Calculated properties

As measured, Si2Sr (I41/amd) has a formation enthalpy of -120.9 kJ/mol (298 K, Knudsen effusion mass spectrometry and weight loss). When Si₂Sr in R3̄m is calculated with hybrid DFT (HSE06) (remark: doubtful: it includes the strain energy of another functional's geometry), the ΔE_f is -0.36 eV per atom.

When BeHgS₂ in P4̄m2 is calculated with vdW-DF3-opt2, the ΔE_f is -0.65 eV per atom.